As measured, Nb (Im-3m) has a volume of 17.98 Å³/atom (diffraction). body-centered cubic niobium was studied in optB86b-vdW, where its cell volume per atom equals 18 A^3/atom.

When Ga2Se3 (Cc) at ambient pressure is measured, the volume is 24.56 Å³/atom (diffraction). Within DFT-PBEsol, gallium(III) selenide (Ga$_2$Se$_3$) [R$\bar{3}$c] (pressure: 0.5 GPa) is found to have a cell volume per atom of 21 A^3/atom.

When unstrained NaMgAs (P4/nmm) is measured, the volume is 23.26 Å³/atom (diffraction). NaMgAs [P4/nmm] (-1.5% uniaxial strain along [001]) was studied in DFT-PBE, where its cell volume per atom equals 23 A^3/atom.

LuPb$_2$AsO$_6$ [P4/mmm] (pressure: 10 GPa) was studied in DFT (r2SCAN), where its cell volume per atom equals 13 A^3/atom.

LuYAl2O6 [Imm2] was studied in DFT-PBEsol, where its cell volume per atom equals 10 A^3/atom.

MgSn$_5$O$_6$ [P4mm] ((001) plane strained biaxially by -1.2%) was studied in MACE-MPA-0+D3(BJ) (machine-learned potential), where its cell volume per atom equals 18 A^3/atom.

Within PET-OMat-S (machine-learned potential), dinickel germanide (Ni$_2$Ge) [P6$_3$/mmc] (pressure: 15 GPa) is found to have a cell volume per atom of 11 A^3/atom.

Within rev-vdW-DF2, InBN$_2$ [P$\bar{6}$m2] is found to have a cell volume per atom of 13 A^3/atom.

When unstrained BN (F-43m) is measured, the volume is 5.91 Å³/atom (diffraction). w-boron nitride ((0001) plane strained biaxially by -1.5%) was studied in DFT-PBEsol, where its cell volume per atom equals 6 A^3/atom.

Within PBE+D4, InGaAl3P5 [Imm2] (ε_biax = +2.4% in the (010) plane) is found to have a cell volume per atom of 22 A^3/atom.

Sn$_2$STe [P4/mmm] (pressure: 0.5 GPa) was studied in DFT-PBEsol, where its cell volume per atom equals 29 A^3/atom.

Pb2ZnSTe2 [P3m1] was studied in PET-OMat-S (machine-learned potential), where its cell volume per atom equals 36 A^3/atom.

In the lab, unstrained BaZrO3 (Pm-3m) shows a volume of 14.73 Å³/atom (diffraction). Within DFT-PBEsol, cubic barium zirconate (uniaxially strained by +2% along [111]) is found to have a cell volume per atom of 15 A^3/atom.

Within SevenNet-0 (machine-learned potential), MgZnO$_2$ [P3m1] is found to have a cell volume per atom of 12 A^3/atom.

Within PBE+D3(BJ), SnCdO2 [P4mm] is found to have a cell volume per atom of 17 A^3/atom.

Within MACE-MPA-0 (machine-learned potential), Hf$_2$NbSiO$_8$ [P$\bar{4}$m2] (pressure: 1.5 GPa) is found to have a cell volume per atom of 11 A^3/atom.

Measurements on Te (P3221) find a volume of 33.99 Å³/atom (diffraction). trigonal Te [P3221] was studied in DFT (LDA), where its cell volume per atom equals 32 A^3/atom.

CoPdNi$_2$ [Pmm2] ((010) plane strained biaxially by +2.4%) was studied in PET-OMat-S (machine-learned potential), where its cell volume per atom equals 12 A^3/atom.

Within PET-OMat-S (machine-learned potential), CSi11 [C2] is found to have a cell volume per atom of 18 A^3/atom.

HfTiZr$_2$O$_8$ [I$\bar{4}$2m] ((001) plane strained biaxially by +2.25%) was studied in PBEsol+U, where its cell volume per atom equals 11 A^3/atom.

Within DFT-PBE, NiSnNb$_2$O$_8$ [C2/m] ((001) plane strained biaxially by +0.5%) is found to have a cell volume per atom of 14 A^3/atom.

Within DFT (r2SCAN), Li2TaAsO6 [R3] is found to have a cell volume per atom of 9 A^3/atom.

Cu$_2$SbBr [P3m1] (pressure: 1 GPa) was studied in PBE+D3(BJ), where its cell volume per atom equals 23 A^3/atom.

Within EAM (force field), PtPdCo$_2$ [Pmmm] is found to have a cell volume per atom of 13 A^3/atom.

Within PET-OMat-S+D3(BJ) (machine-learned potential), AlB$_2$N$_2$P [P$\bar{6}$m2] (pressure: 3 GPa) is found to have a cell volume per atom of 12 A^3/atom.

Experimentally, PbTe (Fm-3m) has a volume of 33.60 Å³/atom (diffraction). altaite (lead telluride) was studied in DFT (r2SCAN), where its cell volume per atom equals 35 A^3/atom.

YSc4InN6 [Amm2] was studied in DFT-PBEsol, where its cell volume per atom equals 14 A^3/atom.

Within EAM (force field), Au$_7$Cu$_3$ [C2] is found to have a cell volume per atom of 15 A^3/atom.

As measured, Cu (Fm-3m) has a volume of 11.81 Å³/atom (diffraction). Within EAM (force field), 4H-copper is found to have a cell volume per atom of 12 A^3/atom.

Within DFT-PBEsol, Nb5CN4 [R-3m] is found to have a cell volume per atom of 11 A^3/atom.

Within DFT-PBE, Li$_2$BiNbO$_6$ [R$\bar{3}$] ((0001) plane strained biaxially by +0.5%) is found to have a cell volume per atom of 12 A^3/atom.

TiVS$_4$ [P$\bar{3}$m1] was studied in PBE+D3(BJ), where its cell volume per atom equals 17 A^3/atom.